Simulation summary

At the PET-MAD-S 1.6 (machine-learned potential) level, trigonal RaPbSeO$_6$ (P312) shows a volume of 16.1 Å³ per atom. At the r²SCAN+D3(BJ)-ATM level, monoclinic Hf$_3$S$_2$Se$_2$Te$_2$ (C2/m) shows a volume of 27.1 Å³ per atom. At the PET-MAD-S 1.6 (machine-learned potential) level, LaPbSbO6 (P312) (+2% biaxial strain in the (11-20) plane) shows a volume of 15.2 Å³ per atom. According to PET-MAD-S 1.6 (machine-learned potential), HfZrO4 (I41/a) has a volume of 11.2 Å³ per atom. According to HSE06 hybrid DFT, orthorhombic Ag$_2$AsS$_3$ (Imm2) (remark: doubtful: it relaxed to a cell whose proportions differ from the given one's by over 8%) has a volume of 23.1 Å³ per atom. At the MACE-MPA-0 (machine-learned potential) level, hexagonal Ru$_6$ZnGaSn$_4$ (P6/mmm) shows a volume of 18.9 Å³ per atom. At the GGA-PBEsol level, orthorhombic ordered Mg$_{0.75}$Hg$_{0.25}$S (Cmmm) shows a volume of 18.3 Å³ per atom. At the r2SCAN meta-GGA level, hexagonal YPd$_2$Al$_3$ (P6/mmm) (-1.5% biaxial strain in the (10-10) plane) shows a volume of 17.1 Å³ per atom. According to GFN1-xTB (tight binding), In2Al2PAs3 (R3m) has a volume of 23.9 Å³ per atom. According to MS0, monoclinic LaWN$_3$ (P2$_1$/m) has a volume of 16.8 Å³ per atom. At the PET-OMAD-S (machine-learned potential) level, orthorhombic ordered PbGe$_{0.5}$Sn$_{0.5}$ (Pmm2) shows a volume of 34.8 Å³ per atom. According to r²SCAN+rVV10, InSnCrF6 (P3) (remark: doubtful) has a volume of 15.5 Å³ per atom. According to r2SCAN meta-GGA, dolomite-type BaB2TiO6 (R-3) has a volume of 12.0 Å³ per atom. Measurements on it find a volume of 11.92 Å³/atom (diffraction). According to BEEF-vdW, monoclinic Ta$_6$O (C2/m) (+2.4% biaxial strain in the (001) plane) has a volume of 17.0 Å³ per atom. According to BLYP, PtAu2Cu9 (P-3m1) has a volume of 14.2 Å³ per atom. According to HSE06 hybrid DFT, rhombohedral ordered Sn$_{0.4}$Ge$_{0.2}$Si$_{0.4}$ (R-3m) has a volume of 26.2 Å³ per atom. At the PET-OMAD-S (machine-learned potential) level, tetragonal CsInS$_2$ (I4/mcm) shows a volume of 29.2 Å³ per atom. According to CHGNet 0.3.0 (machine-learned potential), rhombohedral Ta$_2$Co$_3$Cu (R-3m) has a volume of 12.8 Å³ per atom. At the GGA-PBEsol level, Fe₂CeP₂ (No. 139) shows a volume of 14.2 Å³ per atom. At the PET-MAD-S 1.6 (machine-learned potential) level, orthorhombic NbTi$_2$MoB$_4$ (Amm2) shows a volume of 10.7 Å³ per atom. At the SevenNet-l3i5 (machine-learned potential) level, BaMgS2 (Cmcm) shows a volume of 26.9 Å³ per atom. According to HSE06 hybrid DFT, TiCuAl3 (P3m1) has a volume of 16.5 Å³ per atom. At the rigid-ion Morse (force field) level, tetragonal ordered Mg$_{0.5}$Zn$_{0.5}$O (P4/nmm) (-2% biaxial strain in the (001) plane) shows a volume of 9.1 Å³ per atom. At the rev-vdW-DF2 level, rhombohedral GeSiC$_3$ (R-3m) shows a volume of 10.5 Å³ per atom. According to optB86b-vdW, ZrTiW2N2 (Amm2) has a volume of 13.1 Å³ per atom. At the PET-OMat-S (machine-learned potential) level, tetragonal ZnAgVO$_4$ (I-4) shows a volume of 15.9 Å³ per atom. At the r2SCAN meta-GGA level, LaCO (C2/m) shows a volume of 17.2 Å³ per atom. According to GGA-PBEsol, monoclinic PbCdSn$_2$Te$_4$ (P2/m) has a volume of 30.6 Å³ per atom. According to DFT-LDA, LuNbO4 (I41/amd) (at 6 GPa) has a volume of 12.9 Å³ per atom. According to r2SCAN meta-GGA, tetragonal Zn$_2$SnSe$_4$ (I-4) (at 6 GPa) has a volume of 22.9 Å³ per atom. At the DFT-LDA level, hexagonal YSH (P-6m2) shows a volume of 14.2 Å³ per atom. At the TM level, HfTiGe (Ima2) shows a volume of 17.4 Å³ per atom.